First-principles data

Q: What does DFT (r2SCAN) give for VIrO₄ [I4₁md, #109]?
A: The V/N is 10.3 Å³ per atom.

Task: estimate the r²SCAN+rVV10 result for TiHfCrO₇ [P3̄, #147].
Answer: V/N 12.7 Å³ per atom

Task: estimate the DFT (r2SCAN) result for Co3Ni4 [I4/mmm].
Answer: V/N 10.6 Å³ per atom

Q: What does r²SCAN+rVV10 give for Al₃LaTe₆ [C2/c, #15]?
A: The V/N is 33.1 Å³ per atom.

Q: What does DFT (PBEsol) give for Sn₄Pd₄Co₃ZrSc₃ [R3m, #160]?
A: The V/N is 17.0 Å³ per atom.

Task: estimate the DFT (r2SCAN) result for skutterudite rhodium triarsenide.
Answer: V/N 19.2 Å³ per atom
Measurements on it find a volume of 18.86 Å³/atom (diffraction).

Task: estimate the r²SCAN+rVV10 result for AgAu(OH)2 [C2].
Answer: V/N 11.8 Å³ per atom

Task: estimate the DFT (r2SCAN) result for SrPrInSnO6 [Pc].
Answer: V/N 13.6 Å³ per atom

Q: What does r²SCAN+rVV10 give for NiZn₃S₅ [Cmc2₁, #36]?
A: The V/N is 18.1 Å³ per atom.

Task: estimate the r²SCAN+rVV10 result for Al₂NbC₃ [P3, #143].
Answer: V/N 12.5 Å³ per atom

Task: estimate the DFT (r2SCAN) result for Mo₂W₃Ta₂ [R3̄m, #166].
Answer: V/N 16.3 Å³ per atom

Task: estimate the r²SCAN+U result for MoTi₂CuO₆ [P2₁/c, #14].
Answer: V/N 11.3 Å³ per atom

Task: estimate the DFT (r2SCAN) result for Ta₁₂B₂N₅ [Cm, #8].
Answer: V/N 12.9 Å³ per atom

Task: estimate the DFT (r2SCAN) result for PtAu2ZrO5 [Pm].
Answer: V/N 13.2 Å³ per atom

Task: estimate the r²SCAN+rVV10 result for InAlNbTe5 [P-1].
Answer: V/N 31.9 Å³ per atom

Q: What does DFT (r2SCAN) give for La2Rh3C2 [P2/m]?
A: The V/N is 17.9 Å³ per atom.

Task: estimate the DFT (r2SCAN) result for HfZn₂GeO₆ [P2₁/c, #14].
Answer: V/N 12.3 Å³ per atom

Task: estimate the DFT (r2SCAN) result for NiMgO₃ [R3̄, #148].
Answer: V/N 9.3 Å³ per atom

Task: estimate the DFT (r2SCAN) result for Ga2TaO5 [Pnnm].
Answer: V/N 13.1 Å³ per atom

Task: estimate the DFT (r2SCAN) result for GeN [P3m1, #156].
Answer: V/N 14.6 Å³ per atom

Task: estimate the DFT (r2SCAN) result for Sr₂TeO₅ [I4̄, #82].
Answer: V/N 16.3 Å³ per atom

Task: estimate the DFT (r2SCAN) result for NbB₆ [R3̄m, #166].
Answer: V/N 8.3 Å³ per atom

Task: estimate the DFT (r2SCAN) result for Al₆FeCrZrHf₃ [Pm, #6].
Answer: V/N 17.0 Å³ per atom

Q: What does r²SCAN+rVV10 give for ZrInAgTe₄ [P1, #1]?
A: The V/N is 31.6 Å³ per atom.

Task: estimate the DFT (r2SCAN) result for Ag₄BaO₃ [Ibam, #72].
Answer: V/N 18.2 Å³ per atom

Q: What does r²SCAN+rVV10 give for RuTiTeO₇ [C222₁, #20]?
A: The V/N is 10.7 Å³ per atom.

Task: estimate the r²SCAN+rVV10 result for TaAg₂SbO₆ [P23, #195].
Answer: V/N 13.7 Å³ per atom

Q: What does DFT (r2SCAN) give for Li₄O [I4₁/amd, #141]?
A: The V/N is 11.6 Å³ per atom.

Task: estimate the r²SCAN+rVV10 result for YSe2F [P21/c].
Answer: V/N 19.9 Å³ per atom

Task: estimate the DFT (r2SCAN) result for GaSc₂B₂ [Pmma, #51].
Answer: V/N 13.4 Å³ per atom

Q: What does r²SCAN+rVV10 give for HfGa₂ZnS₆ [C2/m, #12]?
A: The V/N is 21.7 Å³ per atom.

Q: What does DFT (r2SCAN) give for CoSr₂TeSe₅ [Pnma, #62]?
A: The V/N is 27.1 Å³ per atom.